compound; space group; system; experimental value; functional; result
CuFeO2; I-42d; -; CuFeO2 (delafossite, R-3m): density 5.41 g/cm³ (natural mineral); r2SCAN+U; crystal density 5.36 g/cm³
LaIrSi3; I4mm; compare: mixture; volume 17.99 Å³/atom (diffraction); GGA-PBE; "volume per atom (PBE) 18.29 Å³ per atom; ΔEf (PBE) -0.853 eV atom⁻¹"
BaTa2Se4; #35; -; -; r2SCAN meta-GGA; "shear modulus 35 GPa; Young's modulus 89 GPa"
MnGa2F8; #2; -; -; r2SCAN+rVV10; ΔEf -2.88 eV atom⁻¹
SrTa2O6; #15; -; SrTa2O6 (Pnma): volume 13.12 Å³/atom (diffraction); r2SCAN+rVV10; atomic volume 12.1 Å³ per atom
PbCdOCl2; #12; -; -; HSE06 hybrid DFT; ΔEf -1.21 eV atom⁻¹
LiVCl3; #182; -; -; r2SCAN+U; ΔEf -1.76 eV atom⁻¹
CaThF6; #51; -; -; GGA-PBEsol; calculated electronic band gap 6.28 eV
CuCr2O4; #141; -; -; r2SCAN+U; "current spin polarization along the optimal direction 0.0 %; largest altermagnetic band splitting 0.00 eV; mean altermagnetic band splitting 0.000 eV; energy of the lowest non-altermagnetic order relative to the lowest altermagnetic order -77.0 meV per magnetic atom"
Sr2CoRuO6; #2; -; -; r2SCAN meta-GGA; ΔEf -2.08 eV atom⁻¹
KHgF2; #139; -; -; r2SCAN meta-GGA; ΔEf -2.02 eV atom⁻¹
Ba2PI; R-3m; -; -; HSE06 hybrid DFT; net magnetic moment μ 0.00 Bohr magnetons per atom
Rb2CaH4; #139; gap: HSE06, wavelength: 589, thickness: 500; -; an independent-particle absorption spectrum (r2SCAN, shifted to HSE06's gap); Abbe value 20.6
MnSiF6; R-3; -; -; HSE06 hybrid DFT; "HSE06 band gap reduction on ferromagnetic spin alignment 0.31 eV; HSE06 band gap in the ferromagnetic state 6.62 eV"
ScRh2Al3; #123; -; -; r2SCAN meta-GGA; atomic volume 15.1 Å³ per atom
Ba2AsI; #166; -; -; an optimally tuned hybrid (PBE-based, with a spin-orbit correction); calculated optimally tuned hybrid-functional separation between the lowest direct gap and the fundamental gap 0.00 eV